Simulation summary

NdB4 in P4/mbm was studied in r2SCANh, where its energy of formation equals -0.64 eV/atom. In experiments on NdB4 (P4/mbm), the formation enthalpy is -266 kJ/mol (give or take 0.016, at 298 K).